DFT results

Calculations on Ti<sub>8</sub>CoPd<sub>3</sub> (P4/mmm) (+3% biaxial strain in (110), no Poisson relaxation) with GGA-PBEsol yield a ⟨d<sub>NN</sub>⟩ of 2.702 angstrom, a shortest Co–X distance (X in the first shell) of 2.604 angstrom and a first-shell Co bond distance (max.) of 2.657 angstrom.
Calculations on Sr<sub>2</sub>SnS<sub>3</sub> (Immm) with B3LYP yield a calculated energy band gap of 2.61 eV.
With GGA-PBEsol, we obtain for ordered SnS<sub>0.25</sub>Se<sub>0.25</sub>Te<sub>0.5</sub> (Cmmm) (at p = 2 GPa) a volume per atom of 27.1 Å³/atom.
With SevenNet-l3i5 (machine-learned potential), we obtain for Zr<sub>2</sub>Pt<sub>3</sub>Pd<sub>3</sub> (Pmmm) a bulk elastic modulus of 191 GPa.
Calculations on ordered Hg<sub>0.5</sub>Mg<sub>0.5</sub>S<sub>0.25</sub>Se<sub>0.75</sub> (P3m1) with GW (G₀W₀@HSE06) yield a calculated minimum direct band gap of 1.493 eV.
Calculations on ordered In<sub>0.8</sub>Al<sub>0.2</sub>P (I-4m2) with PET-OMat-S (machine-learned potential) (remark: without LO-TO splitting) yield a maximum zone-center phonon frequency (no LO-TO splitting) of 401 1/cm.
With r²SCAN, we obtain for Ti5Cr3C2N2 (C2) (on the lattice of Ti5Mo3C2N2) (remark: doubtful) a total magnetic moment per atom of 0.35 μ_B/atom.
With HSE06, we obtain for BaAlBO<sub>3</sub>F<sub>2</sub> (P6<sub>3</sub>/m) (at p = 4 GPa) a volume per atom of 11.6 Å³/atom. When BaAlBO3F2 (P63/m) at ambient pressure is measured, the volume is 12.12 Å³/atom (diffraction).
With HSE06+D3(BJ), we obtain for ordered Hf<sub>0.25</sub>Zr<sub>0.25</sub>Ti<sub>0.5</sub>SSe (C2/m) (at p = 4 GPa) a volume per atom of 19.3 Å³/atom.
Calculations on ScSb (Pm-3m) with r²SCAN yield a ΔH<sub>f</sub> of -0.68 eV per atom. Experimentally, ScSb (Fm-3m) has a formation enthalpy of -224 kJ/mol (298 K, direct synthesis calorimetry).
Calculations on Cu<sub>2</sub>Ag<sub>7</sub> (P-31m) (at p = 3 GPa) with HSE03 yield a volume per atom of 16.1 Å³/atom.
Calculations on C<sub>5</sub>H<sub>5</sub>BrClN (Pca2<sub>1</sub>) (at p = 1.5 GPa) with r²SCAN+D3(BJ) yield a volume per atom of 11.4 Å³/atom. In experiments on C5H5BrClN (Pca21) at ambient pressure, the volume is 12.89 Å³/atom (297 K, diffraction).